Calculated properties

- CaGa2 (space group P63/mmc): r2SCAN meta-GGA enthalpy of formation -0.60 eV atom⁻¹ [experiment: formation enthalpy -116 kJ/mol (give or take 0.05, at 298 K, by liquid-gallium solution calorimetry)]
- orthorhombic Mo4N3 (space group #44): r2SCAN meta-GGA enthalpy of formation -0.46 eV atom⁻¹
- monoclinic Ba7PbW16O48 (space group #12): DFT (PBEsol) enthalpy of formation -2.36 eV atom⁻¹
- hexagonal Ti2CBi (space group #194): r2SCAN meta-GGA enthalpy of formation -0.61 eV atom⁻¹
- rhombohedral Sc4TiN5 (space group #166): r2SCAN+rVV10 enthalpy of formation -2.21 eV atom⁻¹
- cupromolybdite (Cu3Mo2O9): r2SCAN+U enthalpy of formation -1.44 eV atom⁻¹
- La3SnN2 (space group Pmmn): r2SCAN meta-GGA enthalpy of formation -1.30 eV atom⁻¹
- tetragonal YC2: r2SCAN meta-GGA enthalpy of formation -0.35 eV atom⁻¹ [experiment: formation enthalpy -26 kcal/mol (298.15 K)]
- orthorhombic Ba3SiO (space group #62): HSE06 hybrid DFT enthalpy of formation -1.27 eV atom⁻¹
- rhombohedral Li2CoSn3O8 (space group #166): r2SCAN meta-GGA enthalpy of formation -1.82 eV atom⁻¹
- monoclinic Zr6Ni2N (space group #12): r2SCAN meta-GGA enthalpy of formation -0.67 eV atom⁻¹
- orthorhombic Ba4Mn3O10 (space group #64): HSE06 hybrid DFT enthalpy of formation -2.37 eV atom⁻¹
- NbAs (space group Fm-3m): r2SCAN meta-GGA enthalpy of formation -0.34 eV atom⁻¹
- KPtAs (space group P213): r2SCAN meta-GGA enthalpy of formation -0.65 eV atom⁻¹
- kalsilite (KAlSiO4) (space group #173): r2SCAN meta-GGA enthalpy of formation -3.02 eV atom⁻¹ [experiment: formation enthalpy -2114.5 kJ/mol (kalsilite, 298 K)]
- orthorhombic CaMg2Rh (space group #62): r2SCAN meta-GGA enthalpy of formation -0.39 eV atom⁻¹